DFT results

We ran r2SCAN meta-GGA on rhombohedral dysprosium oxyfluoride and found that its shortest Dy–O distance is 2.26 Å and its shortest Dy–F distance is 2.41 Å.
When titanium molybdenum carbide (Ti3MoC4) [R-3m, No. 166] is calculated with r2SCAN meta-GGA (remark: metallic, and in good metals electrons carry most of the heat), the electronic contribution to the thermal conductivity (WF law, PBEsol, 300 K) is 20 W/mK, the B/G ratio is 1.37, the longitudinal sound velocity vL is 9.80 km/s, the transverse sound velocity is 5.96 km/s, the mean sound velocity vm is 6.58 km/s, the ΘD is 905 K and the amorphous limit of the lattice thermal conductivity is 2.6 W/mK.
When FeF2 [C2/m] is calculated with r2SCAN+U, the volume is 13 Å^3/atom. Measurements on FeF2 (P42/mnm) find a volume of 12.16 Å³/atom (diffraction).
We ran r2SCAN+rVV10 on yttrium tin phosphide (Y2SnP) [R-3m, No. 166] and found that its worst-axis ρ0λ is 48.6 ×10⁻¹⁶ Ω m².
We ran r2SCAN meta-GGA on intermetallic NiPt2In4 [R-3m, No. 166] and found that its optical absorption per unit volume of a small spherical particle in water between 400 and 700 nm is 18 μm²/μm³ and its optical absorption per unit volume of a small spherical particle in water between 700 and 1350 nm is 4.4 μm²/μm³.
We ran r2SCAN+rVV10 on rubidium cadmium tin bromide (Rb2CdSnBr6) [R-3, No. 148] and found that its electric field gradient (EFG) Vzz at rubidium nuclei is 1.99 ×10²¹ V/m², its ηQ(Rb) is 0.00, its abs(CQ) for Rb is 6.43 MHz, its highest nuclear quadrupole resonance frequency of rubidium is 3.21 MHz, its electric field gradient (EFG) Vzz at cadmium nuclei is 0.93 ×10²¹ V/m² and its ηQ(Cd) is 0.00.
When VPO4 [Pnma] is calculated with r2SCAN+U shifted to the HSE06 gap, the refractive index for 589 nm light polarised parallel to the a-axis is 1.84, the index of refraction for b-polarized light (589 nm) is 1.84 and the refractive index at 589 nm for light polarized along c is 1.89.
We ran HSE06 hybrid DFT on Ca9Ge3N2 [P-3m1, No. 164] and found that its calculated Eg is 0.0 eV.
We ran r2SCAN meta-GGA on cerium ruthenium silicide (CeRu2Si2) [I4/mmm, No. 139] and found that its volume scaling exponent of the magnetic moment is 0.95 and its hydrostatic bulk modulus is 135 GPa.
We ran r2SCAN meta-GGA on Nd2O4 [C2/m, No. 12] and found that its single-crystal elastic constant C11 is 207 GPa, its single-crystal elastic constant C12 is 126 GPa, its single-crystal elastic constant C13 is 98.6 GPa, its single-crystal elastic constant C22 is 225 GPa, its single-crystal elastic constant C23 is 106 GPa and its single-crystal elastic constant C33 is 195 GPa.
We ran r2SCAN meta-GGA on copper magnesium platinum oxide (CuMgPt2O6) [Cmmm, No. 65] and found that its me* (DOS) is 5.3 m₀, its 300 K effective density of conduction-band states NC is 3.1e+20 cm⁻³, its energy separation to the next conduction band of the same spin is 0.08 eV, its hole effective mass is 2.5 m₀, its valence band DOS mass is 2.5 m₀ and its NV (300 K) is 9.7e+19 cm⁻³.
We ran r2SCAN meta-GGA on intermetallic La2Pd9Bi [P4/mmm, No. 123] and found that its E_form is -0.6 eV per atom.